{"formula": "Ba2Zn2P3", "sg": "C2/m", "xc": "r²SCAN+rVV10", "energy of formation [eV/atom]": -0.94}
{"formula": "Ba2SrZn9", "sg": "R-3m, #166", "xc": "DFT-r2SCAN", "energy of formation [eV/atom]": -0.18}
{"formula": "Al4Pd2Y5", "sg": "Pbam, #55", "xc": "DFT-r2SCAN", "energy of formation [eV/atom]": -0.66}
{"formula": "Li2MgO6Rh2", "sg": "C2/m, #12", "xc": "DFT-r2SCAN", "energy of formation [eV/atom]": -1.60}
{"formula": "C36H34O4", "sg": "P-1", "xc": "r²SCAN+rVV10", "energy of formation [eV/atom]": -0.12}
{"formula": "TlAg2ScF6", "sg": "R-3", "xc": "DFT-r2SCAN", "energy of formation [eV/atom]": -2.54}
{"formula": "Cs4F5K", "sg": "I4/m, #87", "xc": "DFT-r2SCAN", "energy of formation [eV/atom]": -2.85}
{"formula": "Ga2Se3", "sg": "C2/m", "xc": "r²SCAN+rVV10", "energy of formation [eV/atom]": -0.60, "observed": "Ga2Se3 (cubic, F-43m): formation enthalpy = -408.8 kJ/mol (298 K)"}
{"formula": "Rb3Tl3CdBr8", "sg": "R-3m", "xc": "r²SCAN+rVV10", "energy of formation [eV/atom]": -1.35}
{"formula": "As2La3O", "sg": "Pnma, #62", "xc": "r²SCAN+rVV10", "energy of formation [eV/atom]": -2.23}
{"formula": "Ca6I3N2P", "sg": "C2/m, #12", "xc": "r²SCAN+rVV10", "energy of formation [eV/atom]": -1.48}
{"formula": "C11H15BF2", "sg": "P-1, #2", "xc": "r²SCAN+rVV10", "energy of formation [eV/atom]": -0.38}
{"formula": "As3Nb5", "sg": "Pnma, #62", "xc": "DFT-r2SCAN", "energy of formation [eV/atom]": -0.67}
{"formula": "Cl6LiPa", "sg": "C2/m, #12", "xc": "r²SCAN+rVV10", "energy of formation [eV/atom]": -2.16}
{"formula": "AgLa2PtZn", "sg": "P21/m, #11", "xc": "DFT-r2SCAN", "energy of formation [eV/atom]": -0.66}
{"formula": "AuClTe", "sg": "P21/c, #14", "xc": "r²SCAN+rVV10", "energy of formation [eV/atom]": -0.39}
{"formula": "MgPd6Sb2", "sg": "C2/m, #12", "xc": "DFT-r2SCAN", "energy of formation [eV/atom]": -0.49}
{"formula": "CsTeTl", "sg": "C2/m, #12", "xc": "r²SCAN+rVV10", "energy of formation [eV/atom]": -0.80}
{"formula": "MnPd6Cu5", "sg": "Cmmm", "xc": "DFT-r2SCAN", "energy of formation [eV/atom]": -0.22}
{"formula": "IrLi2PdSc2Sn2", "sg": "P-4m2, #115", "xc": "DFT-r2SCAN", "energy of formation [eV/atom]": -0.81}
{"formula": "FeNiIr6", "sg": "P4/mmm", "xc": "DFT-r2SCAN", "energy of formation [eV/atom]": 0.01}
{"formula": "IrY", "sg": "Pnma, #62", "xc": "DFT-r2SCAN", "energy of formation [eV/atom]": -0.79, "observed": "IrY (Pm-3m): formation enthalpy = -132 kJ/mol (powder, direct synthesis calorimetry at 1473 K)"}
{"formula": "ZrTi3S6", "sg": "P-31c", "xc": "DFT-r2SCAN", "energy of formation [eV/atom]": -1.66}
{"formula": "Si2YZr2", "sg": "P4/mbm, #127", "xc": "DFT-r2SCAN", "energy of formation [eV/atom]": -0.77}